DFT results

Calculations on InGaSb$_2$ (space group #156) (+1% (0001) biaxial strain) with DFT-LDA yield a lattice constant a of 4.454 Å, a lattice constant c of 7.259 Å, a density of 5.701 g/cm³, a mean distance to the nearest neighbour of 2.684 Å, a shortest distance from Sb to its first shell of neighbours of 2.638 Å and a longest distance from Sb to its first shell of neighbours of 2.801 Å.

Calculations on CuRh$_2$ (space group #140) (+1.5% biaxial strain in (100), no Poisson relaxation) with DFT (PBE) yield a density of states within about 0.2 eV of the Fermi level of 1.357 states/eV per atom, a spin polarisation near the Fermi level of -20.28 %, a largest spin moment on one atom of 0.894 μB, an energy relative to the unstrained cell of 6.751 meV/atom and a mean in-plane stress, positive in tension of 5.208 GPa.

Calculations on hexagonal close-packed Lu (+3% (0001) biaxial strain) with DFT (PBEsol) yield a volume of 28.9 Å³/atom. In the lab, unstrained Lu (P63/mmc) shows a volume of 29.69 Å³/atom (diffraction).

Calculations on Re$_2$SeTe$_3$ (space group #156) with r2SCAN+rVV10 (remark: doubtful: it includes the strain energy of another functional's geometry) yield a formation energy of 0.11 eV/atom.